Crystal  Space group  Method  Formation energy [eV per atom]  experiment
Sr₂ZnSn₂OS₆  P-42₁m  LAK  -1.43  -
rocksalt titanium nitride  Fm-3m  LAK  -1.80  formation enthalpy = -336.2 kJ/mol, or -1.742 eV/atom (B1, 298 K)
γ-silver tungstate  -  DFT (r2SCAN)  -1.39  Ag2WO4 (phase not stated): formation enthalpy = -221.2 kcal/mol (298 K)
Fe₃Al₂Si₄  Cmcm  BEEF-vdW  -0.37  -
Zn3P2S8  P-4n2  HSE06+D3  -0.57  -
Ba₃ThSe₇  Imm2  HSEsol  -1.88  -
Li₂Pd₃B  P4₃32  rVV10  -0.42  -
BaGa₄Se₇ (BGSe)  Pc  r2SCAN+D3  -1.04  -
GaCl₃ (gallium trichloride)  C2/m  MACE-MPA-0 (a learned potential that was trained on PBE), at its own relaxed structure and not DFT's  -1.11  formation enthalpy = -525 kJ/mol, or -1.36 eV/atom (298 K, thermochemical tables)
calciotantite (CaTa₄O₁₁)  -  rVV10  -3.14  -
Na₃Sn₂ClF₆  R-3c  PBE0  -2.46  -
HgSb4S8  C2/c  optB86b-vdW  -0.28  -